According to r2SCAN, Hf2Ni2Sn in P42/mnm has a volume of 16.6 Å³/atom.
According to rev-vdW-DF2, MgGeBr4 in R-3m has a magnetic moment of 0.00 μB/atom.
At the r2SCAN level, the (100) facet of Ir$_2$BeAl intermetallic in Fm$\bar{3}$m, No. 225 shows a surface energy of 2.86 J/m2.
At the PBEsol level, H/CH$_3$-functionalized (111) diamond (H:CH$_3$ = 2:1, ε = +3%) shows a grafting energy of 0.324 eV per site.
According to r2SCAN+rVV10, Ni$_5$GeTe$_2$ in I4/mmm, No. 139 (remark: the magnetic order is undecided) has a magnetic moment of 0.00 μB/atom.
At the VASP (PBEsol with hybrid band edges) level, InSe grown at 650 °C with anion share 1, incorporating 20% GaSe and 10^16.7 cadmium atoms per cm³ (remark: in holes, at the solubility limit) shows a log10 of the doping limit per cm³ of 16.19.
According to PBE, the (130) facet of barium silicide BaSi$_2$ in Cmmm, No. 65 has a work function of 3.00 eV.
At the r2SCAN+rVV10 level, BiBO3 in R-3c shows a density of 6.89 g/cm³, an energy above competing phases of 33 meV/atom and a cohesive energy of 5.49 eV/atom.
At the r2SCAN level, the lanthanum platinum germanide La$_3$PtGe$_2$ in Pnma, No. 62 shows a density of 7.69 g/cm³ and a cohesive energy of 5.25 eV/atom.
According to r2SCAN, CaHPO4 in Cc has an energy above competing phases of 36 meV/atom.
At the embedded-cluster CASCI(3,5) on r2SCAN orbitals level, Mo(III)-doped Cs$_2$NaInCl$_6$ pressurized to 2 GPa shows a ²E level of 1.255 eV, a Stokes shift of ⁴T2 of 0.540 eV and an emission energy of 1.255 eV.
According to VASP (PBE) and PyCCE, NV⁻ in diamond with cap Ge and back Ge at (+1, +1, 0)% strain, 0.57% ¹³C has a nuclear memories per centre of 0.175, a Ramsey time T2* of 4.26 µs and a Hahn-echo time T2 of 1.70 ms.
According to r2SCAN, the (103) facet of BaNiGa$_3$ intermetallic in I4mm, No. 107 (no spin) has a surface energy of 0.77 J/m2.
According to r2SCAN+rVV10, averaged at 300 K, Li2SnF6 in P-31m has a mean hole mass of 11.07 mₑ.
At the r2SCAN level, the sodium lanthanum sulfide NaLaS$_2$ in P2/m, No. 10 shows a formation energy of -2.12 eV/atom.
According to r2SCAN, the nickel copper beryllium germanide Ni$_2$Cu$_2$Be$_3$Ge in P4/mmm, No. 123 has a density of 6.92 g/cm³, an energy above competing phases of 107 meV/atom, a cohesive energy of 4.20 eV/atom and a states at Fermi level of 0.31 per eV per atom.
According to r2SCAN, FeSi-type GaPd has a formation energy of -0.66 eV/atom. Experiment gives it a formation enthalpy of -0.7421 eV/atom (powder, direct synthesis calorimetry).
At the r2SCAN+rVV10 level, the (11$\bar{2}$2) facet of ThCeN$_3$H in P3m1, No. 156 (remark: may be polar) shows a surface energy of 1.18 J/m2.
According to r2SCAN, a neutral Si vacancy (V$_{\mathrm{Si}}$) in BeLiSi$_3$N$_5$ in P2$_1$, No. 4 (Si-rich) has a formation energy of 9.53 eV.
According to r2SCAN+rVV10, RbSiN2H in Pca21 (plane: (0 1 0), along: 1 0 0) has an ideal shear strength of 2 GPa and a shear strain at the peak stress of 10 %.
According to r2SCAN, the potassium bismuth cobalt oxide KBiCo$_2$O$_6$ in P$\bar{3}$1m, No. 162 (no spin) has a formation energy of -1.26 eV/atom.
At the PySCF (B3LYP, small basis) level, SiMe(iPr)2(NMe2), 150 °C shows a saddle energy on oxide of 0.74 eV, a reaction energy on oxide of -0.80 eV and a log10 of the selectivity for oxide of 12.6.
According to PBE, the (100) facet of B2 GaIr has a surface energy of 1.29 J/m2.
At the r2SCAN, against HSE06's band edges level, a substitutional N impurity at the O site (N$_{\mathrm{O}}$) in calcite-type InBO$_3$ shows a defect's donor level, below the conduction-band bottom of 4.41 eV, a dopant's acceptor level above the valence-band top of 2.87 eV and a defect's deepest level, from the nearer band edge of 1.83 eV.
According to PBE, the (111) surface of PtHg2 in P4/mmm has a surface energy of 0.55 J/m2.
At the PBE level, the (0001) facet of cesium titanium sulfide CsTi$_3$S$_6$ in P$\bar{3}$1m, No. 162 shows a surface energy of 0.20 J/m2.
According to r2SCAN, Sn$_2$Ir$_4$Zr$_4$Sb$_2$O in Cmm2, No. 35 (no spin) has a calculated band gap of 0.00 eV.
At the VASP (PBEsol) level, Cu2O, doped with 10^15 cm⁻³ Ca, grown at 840 °C with anion share 1 and 10^0 bar of hydrogen, annealed at 700 °C (remark: hydrogen from H2 or its compound with the anion, whichever gives it the lower chemical potential) shows a log10 of the holes per cm³ of 20.58.
According to our DFT code (PBEsol), BN: monolayer hexagonal BN with 1 O added, and 2 B and 1 N removed, structure 28e399 has an energy from the start of -0.80 eV.
According to PBE, the (010) facet of SrPb intermetallic in Cmcm, No. 63 has a work function of 2.36 eV.
At the r2SCAN level, ThNiCu intermetallic in P$\bar{6}$m2, No. 187 shows a magnetic moment of 0.00 μB/atom.
At the r2SCAN+rVV10 level, Ba$_4$AuGaSn$_2$ intermetallic in Amm2, No. 38 shows a magnetic moment of 0.04 μB/atom.